First-principles data

[PBEsol0] Rb3BAs2 (#15) (remark: without LO-TO splitting): ω_max(Γ) = 1004 cm-1
[MACE-MPA-0 (machine-learned potential)] Ti2InN MAX phase (remark: without LO-TO splitting): ω_max(Γ) = 504 cm-1
[PBEsol] KLiO (potassium lithium oxide) (#64), shear strain of +1.5% between the [100] and [010] directions (remark: without LO-TO splitting): ω_max(Γ) = 672 cm-1
[PBEsol] MgZn2Se3 (magnesium zinc selenide) (#115) (remark: without LO-TO splitting): ω_max(Γ) = 341 cm-1
[PET-OMat-S (machine-learned potential)] MgZn4SSe4 (#160) (remark: without LO-TO splitting): ω_max(Γ) = 324 cm-1
[PET-OMAD-S (machine-learned potential)] Mo2RhAl intermetallic (#123) (remark: without LO-TO splitting): ω_max(Γ) = 324 cm-1
[PBEsol] Rb2Pd3Se4 (rubidium palladium selenide) (#69), lattice fixed to that of Cs2Pd3Se4 (remark: without LO-TO splitting): ω_max(Γ) = 250 cm-1
[PBEsol] zinc-blende CdSe (F-43m), -2% biaxial strain in the (110) plane (remark: without LO-TO splitting): ω_max(Γ) = 173 cm-1; vs measured: unstrained CdSe (zincblende, F-43m): zone-centre TO phonon = 169 cm⁻¹ (300 K)
[non-SCC DFTB (tight binding)] 4H-SiC, shear strain of +4.5% between the [0001] and [1-100] directions (remark: without LO-TO splitting): ω_max(Γ) = 830 cm-1; vs measured: unstrained SiC (3-layer polytype, F-43m): highest zone-centre phonon = 795 cm⁻¹ (Raman)
[r2SCAN] Cu2CdSiO4 (#12) (remark: without LO-TO splitting): ω_max(Γ) = 775 cm-1
[HSE06] AgCu5 intermetallic (#123) (remark: without LO-TO splitting): ω_max(Γ) = 224 cm-1
[r2SCAN] LaRu2SiAs (#107), (001) in-plane biaxial strain of +1%, no out-of-plane cell relaxation (remark: without LO-TO splitting): ω_max(Γ) = 360 cm-1
[PBEsol] LuAgSSe (R-3m), +3% biaxial strain in the (11-20) plane (remark: without LO-TO splitting): ω_max(Γ) = 306 cm-1
[SevenNet-l3i5 (machine-learned potential)] ZnHgSe2 (zinc mercury selenide) (#156) (remark: without LO-TO splitting): ω_max(Γ) = 194 cm-1
[r2SCAN] RbK2H2F (#139), (001) in-plane biaxial strain of +1.5%, no out-of-plane cell relaxation (remark: without LO-TO splitting): ω_max(Γ) = 759 cm-1
[PBEsol] CsCu2Cl2I (#11) (remark: without LO-TO splitting): ω_max(Γ) = 241 cm-1